Computed values

| Crystal | Symmetry | Case | experimental value | Method | Remark | Result |
|---|---|---|---|---|---|---|
| phenacite-type Ge3N4(12-30) surface | - | - | - | DFT (r2SCAN) | - | specific surface energy 2.02 J m⁻² |
| CuZn2O3 | P42/mmc, no. 131 | - | - | DFT (r2SCAN) | - | E_form -1.30 eV atom⁻¹ |
| AuGaZrO4 | P4/nmm, no. 129 | - | - | DFT (r2SCAN) | - | net spin moment 0.00 μB/atom |
| CoRhBi3 | Cmmm, no. 65 | - | - | r2SCAN+rVV10 | - | bulk modulus B_0 53 GPa |
| ordered W0.5Mo0.5N2 | F-43m, no. 216 | - | - | DFT (r2SCAN) | - | E_form -0.20 eV atom⁻¹ |
| Ni2P(10-10) surface | P-62m, no. 189 | spin-restricted | - | DFT (r2SCAN) | - | vacuum work function 5.03 eV |
| GeVO3 | R-3 | - | - | r2SCAN linear response, Monte Carlo | - | antiferromagnetic ordering temperature T_N from linear-response exchange parameters 435 K |
| CaPt3P2F2 | C2/m, no. 12 | - | - | DFT (r2SCAN) | - | E_form -1.84 eV atom⁻¹ |
| LaFeSnO5 | C2/m, no. 12 | - | - | r2SCAN+U+rVV10 | - | E_form -2.49 eV atom⁻¹ |
| Ni(SCN)2 | C2/m | - | - | spin-polarised G0W0@HSE06 | - | E(lowest unoccupied d) − E_CBM (G₀W₀/HSE06) 0.00 eV |
| Sn2GeAs4 | I-42m | - | - | r2SCAN+rVV10 | - | net spin moment 0.00 μB/atom |
| Sr3Sc3Sb4 | P4/m, no. 83 | - | - | DFT (r2SCAN) | - | volume per atom 31.1 Å^3/atom |
| Ni2InGaO5 | P-1, no. 2 | - | - | r2SCAN+U | - | magnetic polarization J 0.00 T |
| Ti5Mn4 | P-31m, no. 162 | - | - | DFT (PBEsol) | - | density ρ 6.47 g cm⁻³; energy above the convex hull of competing phases 42 meV atom⁻¹; Fermi-level density of states 1.07 per eV per atom |
| Bi2SiS5 | I4/mmm, no. 139 | - | - | r2SCAN+rVV10 | - | E_form -0.29 eV atom⁻¹ |
| ScB3S6 | P21/c, no. 14 | - | - | r2SCAN+rVV10 | - | volume per atom 19.2 Å^3/atom |
| ordered BeTe0.5Se0.5 | I-42d, no. 122 | - | - | AFQMC on cohesion (against r2SCAN) | - | change in cohesive energy on going from DFT to auxiliary-field QMC 0.00 eV atom⁻¹ |
| Mg7Mn5V4O16 | P-4m2 | - | - | DFT (r2SCAN) | - | bulk modulus B_0 171 GPa |
| Pr3Lu3CrSbTe | Pnnm | - | - | DFT (r2SCAN) | 4f moments left out; the magnetic order is undecided | net spin moment 0.00 μB/atom |
| phoenicochroite (Pb2CrO5) | - | - | Pb2CrO5 (C2/m): band gap = 2.4 eV (film, spectral photoconductivity) | hybrid DFT (HSE06) | - | calculated band gap 2.47 eV |
| CO2 | P21 | - | - | optB86b-vdW | - | net spin moment 0.00 μB/atom |
| Bi3GaSe6 | Pnma | - | - | r2SCAN+rVV10 | - | E_form -0.46 eV atom⁻¹ |
| La2Fe2GeSi3 | Amm2, no. 38 | - | - | DFT (r2SCAN) | the magnetic order is undecided | largest atomic magnetic moment 2.78 μB; magnetic polarization J 0.41 T; unsigned degree of spin polarisation at E_F 26 %; energy of the lowest non-ferromagnetic order relative to the ferromagnetic state 0.7 meV per magnetic atom |
| Y3MgSn2 | P4/mmm, no. 123 | - | - | DFT (r2SCAN) | - | largest atomic magnetic moment 0.06 μB; magnetic polarization J 0.01 T; unsigned degree of spin polarisation at E_F 12 % |